Computed values

[MACE-MPA-0 (machine-learned potential)] Hf4N2O5 (#108): volume per atom = 11.8 Å3/atom
[DFT (PBEsol)] AlTaO4 (aluminium tantalate) (#1): volume per atom = 10.2 Å3/atom [observed: AlTaO4 (C2/m): volume = 11.73 Å³/atom (diffraction)]
[BEEF-vdW] NbRb2I6 (#225): volume per atom = 44.8 Å3/atom
[DFT (r2SCAN)] Hf4Sb2AsP (#164): volume per atom = 21.1 Å3/atom
[hybrid DFT (HSE06)] zinc blende ZnTe: volume per atom = 29.0 Å3/atom [observed: volume = 28.08 Å³/atom (diffraction)]
[r2SCAN+rVV10] Zn2Pb2SeTe3 (#156): volume per atom = 35.6 Å3/atom
[hybrid DFT (HSE06)] Fe3Ir13 (Amm2): volume per atom = 13.9 Å3/atom
[PET-OMat-S (machine-learned potential)] HfFe2Al (P4/mmm), P4/mmm order with 67% unlike pairs: volume per atom = 13.7 Å3/atom
[vdW-DF] VNbN2 (#187): volume per atom = 10.2 Å3/atom
[PET-MAD-S 1.6+D3(BJ) (machine-learned potential)] paraelectric thiourea (CH4N2S), +2.4% axial strain in the [001] direction: volume per atom = 10.6 Å3/atom [observed: unstrained CH4N2S (Pnma): volume = 11.27 Å³/atom (diffraction)]
[r2SCAN+D3(BJ)-ATM] ULi4Cs2O6 (#164): volume per atom = 14.5 Å3/atom
[DFT (PBEsol)] NiCo3Ca2Si4 (#21): volume per atom = 14.6 Å3/atom
[vdW-DF-cx] Sn2Hf2C3O (#166), pressurized to 15 GPa: volume per atom = 12.4 Å3/atom
[HSE12s+SOC] SrZn4Ge3 (P4/mmm): volume per atom = 19.8 Å3/atom
[DFT (r2SCAN)] NiFe13 (#38) (remark: doubtful: it relaxed to a cell whose proportions differ from the given one's by over 8%): volume per atom = 12.0 Å3/atom
[PET-MAD-S 1.6 (machine-learned potential)] Ga4NP2Sb (Pmm2): volume per atom = 19.5 Å3/atom
[DFT (PBEsol)] RhIrSi2 (#11): volume per atom = 13.8 Å3/atom
[DFT (PBEsol)] TaHf3SiGe (#39): volume per atom = 17.8 Å3/atom
[DFT (PBEsol)] PdCoFe4 (P4/mmm): volume per atom = 11.8 Å3/atom
[HSE06+D3(BJ)] C18H10F3NO6S4 (#2), pressurized to 3 GPa: volume per atom = 10.0 Å3/atom [observed: C18H10F3NO6S4 (P-1) at ambient pressure: volume = 11.74 Å³/atom (300 K, diffraction)]
[rVV10] 6R-tantalum diselenide (#160), pressurized to 3 GPa: volume per atom = 21.6 Å3/atom [observed: TaSe2 (P63/mmc) at ambient pressure: volume = 21.67 Å³/atom (diffraction)]
[r2SCAN+rVV10] NiNb3O8 (#8): volume per atom = 13.0 Å3/atom
[DFT (PBEsol)] Au7Cu2 (C2/m): volume per atom = 15.9 Å3/atom
[DFT (PBEsol)] TiZr2HfS8 (#21): volume per atom = 21.9 Å3/atom
[WC] L12 TiAl3 (Pm-3m): volume per atom = 15.4 Å3/atom
[DFT (r2SCAN)] Cu2NaKS2 (#58): volume per atom = 19.8 Å3/atom
[r2SCAN+D3(BJ)] PtNbZr2S8 (#44): volume per atom = 20.9 Å3/atom
[hybrid DFT (HSE06)] Al2InVSr2S8 (#111): volume per atom = 24.9 Å3/atom
[DFT (PBEsol)] LaCo2P (Cmmm): volume per atom = 15.5 Å3/atom
[DFT (r2SCAN)] CdPb4S2Se3 (#160), pressurized to 2 GPa: volume per atom = 26.1 Å3/atom
[HISS] AgCu4Ir (#156), +2% axial strain in the [11-20] direction: volume per atom = 13.4 Å3/atom
[DFT (PBEsol)] HfMo3N4 (C2/m), -2% uniaxial strain along [001]: volume per atom = 10.1 Å3/atom